Simulation summary

Rb2SnBr3I3 (Fmm2, no. 42) by r²SCAN -> calculated energy gap 0.76 eV
ZrTa2TiSi4 (Pmmm, no. 47), at p = 1.5 GPa by GGA-PBEsol -> unit-cell parameter a 3.613 Å, cell parameter along the b axis 4.550 Å, c 7.520 Å, density 8.239 g/cm³, mean nearest-neighbour (NN) spacing 2.585 Å, shortest Ta–neighbor distance in the first coordination shell 2.587 Å
TeSe3 (P4/mmm, no. 123), -0.8% axial strain in the [001] direction by LDA -> lowest zone-center optical phonon frequency (negative if imaginary) 63.91 cm⁻¹
InGa3Al2Sb6 (P3m1, no. 156) by r²SCAN -> cell volume per atom 30.1 Å3/atom
GeSi3O8 (P3, no. 143) by GGA-PBEsol -> cell volume per atom 16.3 Å3/atom
PdFe2 (C2/c, no. 15) by EAM (force field) -> lowest zone-center optical phonon frequency (negative if imaginary) 85.30 cm⁻¹
La2NiZnO6 (R-3, no. 148) by PBE+U -> calculated Eg^dir 1.427 eV
manganese monoantimonide (P63/mmc, no. 194), relaxed from Pnma by GGA-PBEsol -> cell volume per atom 18.8 Å3/atom [measured: volume = 21.26 Å³/atom (diffraction)]